When cubic Lu₂ZnS₄ (Fd-3m, cubic) is calculated with PBEsol+D3(BJ), the computed energy band gap is 0.38 eV. Measurements on Lu2ZnS4 (olivine type, Pnma) find a band gap of 3.7 eV.
When rhombohedral Zr₅Al₂C₃ (R-3m, rhombohedral) (-1.6% isotropic strain within the (11-20) plane) is calculated with PBEsol, the c-axis lattice parameter is 50.61 Å, the density is 5.740 g/cm3, the average nearest-neighbor distance is 2.394 Å, the minimum first-shell coordination distance d_min of C is 2.218 Å, the d_max from C to its first coordination shell is 2.362 Å and the out-of-plane strain ε_⊥ for the (11-20) orientation is 0.848 %.
We ran MACE-MPA-0 (machine-learned potential) on rhombohedral Mg₂PCl (R3m, rhombohedral) (+2.4% isotropic strain within the (0001) plane) and found that its strain energy per atom is 8.368 meV atom⁻¹ and its ⟨σ_∥⟩ (tension positive) is 2.153 GPa.
When rutile titanium(IV) oxide (P4₂/mnm, tetragonal) (+2% uniaxial deformation along [001]) is calculated with GFN1-xTB (tight binding), the computed energy band gap is 1.45 eV. Experimentally, unstrained TiO2 (rutile, P42/mnm) has a band gap of 3.1 eV.
We ran PBE on tetragonal PbSnO₂S (P4/mmm, tetragonal) (3 GPa) and found that its density of electronic states g(E) within roughly 0.2 eV on either side of the Fermi level is 0.035 states/eV per atom.
We ran PET-OMat-S (machine-learned potential) on rhombohedral ZrTa₂Nb₂N₅ (R-3m, rhombohedral) and found that its c44 is 154.3 GPa.
When Cs2ZrCl3Br3 (R3m) (at 3 GPa) is calculated with r2SCAN, the computed minimum direct energy gap is 3.178 eV.
When orthorhombic SiGe (Pmma, orthorhombic) (-1.2% isotropic strain within the (100) plane) is calculated with Tersoff (force field) (remark: without LO-TO splitting), the highest Γ-point phonon frequency is 519 cm^-1. Experimentally, Si0.5Ge0.5 (diamond-type random alloy, Fd-3m) has a highest zone-centre phonon of 490 cm⁻¹ (film, 300 K, Raman scattering).
We ran PET-OMAD-S (machine-learned potential) on monoclinic NbVO₅ (Cm, monoclinic) and found that its mean atomic volume is 13.0 Å³ per atom.
When monoclinic GeSi₃O₈ (C2, monoclinic) (-1% uniaxial deformation along [010]) is calculated with rigid-ion Morse (force field), the mean atomic volume is 14.3 Å³ per atom.
When cubic V₆CuNi (Pm-3, cubic) is calculated with PBE, the isotropic Poisson ratio (VRH) is 0.298, the longitudinal wave speed c_L in a polycrystal is 6.675 km/s, the transverse sound velocity v_t of the polycrystalline aggregate is 3.581 km/s and the Debye temperature from elastic constants is 507.5 K.
We ran PBE+D3(BJ) on hexagonal MoVS₄ (P-6m2, hexagonal) (+2% uniaxial deformation along [1-100]) and found that its mean atomic volume is 17.1 Å³ per atom.
We ran PET-MAD-S 1.6 (machine-learned potential) on ReMoO6 (P4/nmm) and found that its mean atomic volume is 13.4 Å³ per atom.
We ran PBE0@PBE on rhombohedral RbLaF₄ (R-3m, rhombohedral) (remark: doubtful: the result may have an error that comes from the set-up or the analysis) and found that its computed minimum direct energy gap is 11.63 eV.
We ran PBEsol on MgGeO3 (R32) (-1.2% biaxial strain in the (0001) plane) and found that its lattice parameter along the a axis is 4.952 Å, its c-axis lattice parameter is 13.46 Å, its density is 5.052 g/cm3, its average nearest-neighbor distance is 1.924 Å, its minimum first-shell coordination distance d_min of Mg is 1.963 Å and its d_max from Mg to its first coordination shell is 2.156 Å. When unstrained MgGeO3 (ilmenite, R-3) is measured, the density is 4.97 g/cm³.
We ran LDA on Li2TaNbO6 (C2/c) and found that its effective mass of electrons is 1.32 m_0.